Computed values

zinc-blende SiGe (F-43m) by PBE -> volumetric mass density 3.808 g/cc, average nearest-neighbor distance ⟨dNN⟩ 2.425 Å, unit-cell parameter a 5.600 Å, shortest interatomic distance involving Si 2.425 Å
ordered Ga0.5Al0.5N (P3m1), +2% uniaxial strain along [0001] by MS2 -> directionally averaged hole effective mass (harmonic mean) 0.563 m_e, elastic strain energy 4.624 meV per atom, uniaxial stress (tension positive) 6.835 GPa
CoCrTa (P3m1) by SCAN -> DOS within ~0.2 eV of EF 0.771 states/eV per atom, mean magnitude of the group velocity on the Fermi surface 2.648 10⁵ m/s, spin polarization near the Fermi level -11.16 %, maximum site-projected spin moment 2.447 μB
FeGa8La2 (P4/mmm) by PBE -> volume per atom 20 Å3/atom
Ge2HfS8Zr (P422) by PBEsol -> heat of formation -0.9 eV per atom
HfN6NbZr4 (Cm), +3% biaxial strain in the (001) plane by r2SCAN -> volume per atom 12 Å3/atom
GeIn8O16Si (P-1) by PBEsol -> heat of formation -1.7 eV per atom
Ga6NP3Sb2 (P3m1) by r2SCAN (remark: doubtful) -> DOS within ~0.4 eV of EF 0.062 states/eV per atom
BrCs2IO6 (Cm), -1% biaxial strain in the (001) plane by PBE0@PBE -> calculated lowest direct band-gap energy E_dir 5.127 eV
MgNb2O9Sr3 (P-3m1), -0.5% uniaxial strain along [11-20] by RPBE (remark: doubtful: it includes the strain energy of another functional's geometry) -> elastic strain energy 1.472 meV per atom
Al2ScTa (Pmn21) by PBEsol -> volumetric mass density 6.333 g/cc, average nearest-neighbor distance ⟨dNN⟩ 2.635 Å, unit-cell parameter a 3.777 Å, cell length b 7.423 Å, c 5.235 Å, mean Al-site bond distance (CN = 9) 2.763 Å
AgCrSSe (R3m) by PBE -> CBM effective mass 0.38 m_e
CHfNZr (P2/m), P2/m order with 25% unlike pairs by PW91 (remark: doubtful: it includes the strain energy of another functional's geometry) -> heat of formation -1.4 eV per atom
TaMoSe4 (P2/m) by rev-vdW-DF2 -> volumetric mass density 7.795 g/cc, average nearest-neighbor distance ⟨dNN⟩ 2.574 Å, unit-cell parameter a 5.865 Å, cell length b 3.396 Å, c 6.342 Å, β (conventional cell) 90.25 °
Hf2N4WZr (P-3m1) by PBEsol -> heat of formation -1.2 eV per atom
Al4Ba (I4/mmm), +1.5% biaxial strain in the (001) plane by LDA (remark: without LO-TO splitting) -> highest-frequency Γ mode without LO–TO splitting 339 1/cm
CdPbSSe (R3m), +0.5% biaxial strain in the (11-20) plane by PBEsol -> volume per atom 24 Å3/atom
L21 AlCo2Fe by PET-OMat-S (machine-learned potential) -> volume per atom 12 Å3/atom
Pb2FeTaO6 (Fm-3m), spins alternating (111) planes by PBEsol -> magnetization M 0.0 μ_B/atom
O5Ta2 (Pmmn) by HSE06 -> calculated lowest direct band-gap energy E_dir 4.099 eV [lab value: O5Ta2 (Amm2): band gap 4.0 eV (powder, diffuse reflectance)]
L10 CoPd by PET-OMat-S (machine-learned potential) -> volume per atom 13 Å3/atom
L12-ordered Au3Cu by SevenNet-l3i5 (machine-learned potential) -> volume per atom 17 Å3/atom [lab value: volume 15.76 Å³/atom (diffraction)]
Hf3NbO8 (I-42m) by PBE -> volumetric mass density 9.246 g/cc, average nearest-neighbor distance ⟨dNN⟩ 2.040 Å, unit-cell parameter a 5.094 Å, c 10.47 Å, mean Nb-site bond distance (CN = 4) 1.986 Å
BiLiO3 (R-3) by PBE -> wavenumber of the lowest-lying optical phonon at the Brillouin zone centre (negative if imaginary) 82.44 1/cm